1. K2NaAlAs2 (space group Ibam): r2SCAN+rVV10 incompressibility 27 GPa
2. Bi2O2(SO4) (space group C2/c): the RPA on the bulk modulus (on r2SCAN's orbitals) bulk modulus K calculated within the RPA 110 GPa
3. BaSc2Si3O10 (space group P2_1/m, #11): HSE calculated band-gap energy 6.84 eV
4. Co3Pt(211) surface (space group Pm-3m, #221): r²SCAN E_surf 2.34 J/m^2
5. Li5IrZn2 (space group Pbam, #55): PBEsol+DMFT at 600 K with a fixed double counting, paramagnetic DMFT gap in the paramagnetic phase 0.0 eV, DMFT mass enhancement 1.00, coefficient of the T-linear electronic heat capacity per formula unit in DMFT 6.2 mJ/(mol K²), maximum instantaneous local moment along a single axis (DMFT) 1.06 Bohr magnetons, max. long-lived local moment m_z (DMFT, PM phase) 0.00 Bohr magnetons
6. NaCl-type lithium bromide: the RPA on the volume (on r2SCAN's orbitals) RPA equilibrium volume 19.88 Å3/atom [observed: volume 20.81 Å³/atom (diffraction)]
7. dicalcium lead tetraoxide (Ca2PbO4) (space group Pbam, #55): r2SCAN+rVV10 atomic volume 13.7 Å3/atom [observed: volume 13.73 Å³/atom (diffraction)]
8. Cu2FeO4 (space group Imma, #74): r2SCAN+U maximum local magnetic moment 3.98 Bohr magnetons, J_s 0.00 T, energy gain of the FM state over the most stable alternative spin configuration -35 meV per magnetic atom
9. Li4Sn3O8 (space group R-3m, #166): r²SCAN elastic shear modulus 46 GPa, Young's modulus (Y) 119 GPa
10. β-zinc pyrovanadate (space group C2/m, #12): HSE calculated band-gap energy 3.58 eV
11. PZT 40/60 (Pb5Zr2Ti3O15) (space group Pmm2, #25): r2SCANh atomic volume 13.6 Å3/atom
12. Ni4Sb (space group I4/m, #87): r²SCAN atomic volume 12.1 Å3/atom
13. ScZr3N (space group Pm-3m, #221): r²SCAN elastic shear modulus 64 GPa, Young's modulus (Y) 165 GPa
14. Cu2CoSiO5 (space group C2/m, #12), double counting: fixed, bands: pbesol, kelvin: 600: PBEsol+DMFT at 600 K with a fixed double counting smaller of the magnetic-ion shares of the valence and conduction band edge states in DMFT, taken as 0 when no gap exists or a wide band sets it 39 %
15. Magnéli phase V5O9: r²SCAN calculated band-gap energy 0.00 eV [observed: band gap 0.2 eV]
16. ScTe2 (space group P-3m1, #164): r2SCAN+rVV10 E_f -1.04 eV atom⁻¹
17. Pd15Cu4Cd (space group P4/mmm, #123): r2SCANh E_f -0.12 eV atom⁻¹
18. C15 NaPt2(311) surface (space group Fd-3m, #227): r²SCAN E_surf 1.43 J/m^2
19. Rb3AuSn4 (space group Pmmn), (110) surface: r²SCAN ionisation energy 2.34 eV
20. CsCl-type RuGa(110) surface: r²SCAN E_surf 1.89 J/m^2
21. Mg2ZnP2 (space group P3m1, #156): G0W0 from r2SCAN calculated difference between the direct and fundamental G0W0 band gaps without excitonic effects 0.48 eV
22. MgAl2GeN4 (space group I-4, #82): r²SCAN atomic volume 11.0 Å3/atom
23. SrSi7P10 (space group P1, #1): AFQMC on cohesion (with the RPA's size correction) cohesive energy from auxiliary-field quantum Monte Carlo 4.254 eV atom⁻¹, fraction of the cohesive energy due to electron correlation 47 %
24. SrZrNi2As2 (space group P6_3/mmc, #194): r2SCAN+rVV10 magnetic moment 0.00 μB per atom